Computed values

[DD-PBE0] Te4AsP3Se2 [Cm]: calculated band gap = 0.33 eV
[DD-r²SCANH] bixbyite indium oxide, (111) plane strained biaxially by -1.5%: calculated band gap = 3.62 eV [lab value: unstrained In2O3 (Ia-3): optical gap = 3.7 eV (roughly, the onset of strong absorption, above a weak onset, at an unstated temperature)]
[DFT (PBEsol)] zirconia (ZrO2) [P42/nmc]: density = 6.152 g/cm³, mean distance to the nearest neighbour = 2.074 Å, lattice constant a = 3.584 Å, lattice constant c = 5.177 Å, mean distance from the Zr site to its 7 nearest neighbours = 2.199 Å [lab value: density = 6.1 g/cm³ (tetragonal), a = 5.11 Å (tetragonal, face-centred fluorite-type cell)]
[DFT (PBEsol)] ordered Al0.6Ga0.4P0.2As0.8 [Imm2], at 2 gigapascals: lowest optical phonon at the zone centre (negative if imaginary) = 64.51 cm⁻¹
[DFT (r2SCAN)] Rh2Ga2Sn [P-3m1]: energy of formation = -0.47 eV per atom
[vdW-DF3-opt1] Pt3CuAl2 [P4/mmm]: volume = 14.0 Å³ per atom
[hybrid DFT (HSE06)] Cs2SnH6 [Fm-3m] (remark: doubtful: it includes the strain energy of another functional's geometry): energy of formation = -0.05 eV per atom
[DFT (r2SCAN)] YNi4Ga [Cmmm], with the lattice vectors of YNi4Si: lowest optical phonon at the zone centre (negative if imaginary) = 113.2 cm⁻¹
[DFT-LDA] ScNiAl [P-62m]: density of states within about 0.2 eV of the Fermi level = 0.810 states/eV per atom
[DFT (r2SCAN)] NbAu5 [Cmmm], uniaxial [001] strain of -2.4%: longest distance from Au to its first shell of neighbours = 3.061 Å, mean transverse strain = 1.119 %
[PET-OMat-S (machine-learned potential)] Ga2AlP2Sb [I-4m2], at 1.5 GPa: mean lattice thermal conductivity at 300 K = 16.98 W/(m K), lattice thermal conductivity across the c axis at 300 K = 19.88 W/(m K), mean lattice thermal conductivity at 300 K with a single isotope of each element = 17.25 W/(m K)
[PET-OMAD-S (machine-learned potential)] ScGaAlN3 [Imm2], at 5 gigapascals: mean lattice thermal conductivity at 300 K = 10.24 W/(m K), mean lattice thermal conductivity at 300 K with a single isotope of each element = 10.27 W/(m K)